crystal & space group & system & method & remark & result & experimental value \\
\hline
KErTe$_{2}$(11$\bar{2}$0) surface & R$\bar{3}$m & 4.4 Å film & BEEF-vdW & - & magnetic moment 0.75 μB/atom & - \\
Tl$_{2}$PbZrSe$_{4}$ & C2/c & - & r2SCAN meta-GGA & - & lattice constant a 16.04 Å; lattice constant b 8.551 Å; lattice constant c 7.101 Å & a = 15.906, b = 8.472, c = 7.016 Å (single crystal, 296 K, single-crystal diffraction, on the paper's own axes) \\
FePt4 & R-3m & (10-11) surface, 9.4 Å film & DFT (PBEsol) & - & surface energy 2.24 J/m2 & - \\
Sr$_{2}$SiO$_{4}$(001) surface & Fddd & 9.7 Å film & HSE06 hybrid DFT & - & electron affinity 1.87 eV & - \\
V$_{7}$Ru$_{5}$ & Cmmm & - & DFT (PBEsol) & without LO-TO splitting & highest zone-center phonon 300 cm-1 & - \\
Ag$_{2}$ZnSiO$_{4}$(100) surface & I$\bar{4}$ & 7.4 Å film & r2SCAN meta-GGA & - & mean distance to the nearest neighbour 1.825 Å; distance between the film's outermost nuclei 6.707 Å; shortest distance between two atoms 1.613 Å & - \\
Sr$_{3}$CaIr$_{2}$Au$_{2}$In$_{8}$ & Cm & - & PET-OMat-S (machine-learned potential) & - & shear modulus (Hill average) 22.16 GPa; Young's modulus (Hill average) 58.37 GPa; highest zone-centre vibration of the computed cell 156.3 cm⁻¹; energy of mixing from Sr2IrAuIn4 and Ca2IrAuIn4 in the Amm2 structure 0.125 meV/atom; Poisson's ratio (Hill average) 0.317; longitudinal speed of sound in a polycrystal 3.164 km/s & - \\
CuIn2Se3Cl & Cm & - & r2SCAN meta-GGA & doubtful & hole mass (harmonic mean over directions) 1.099 m_e & - \\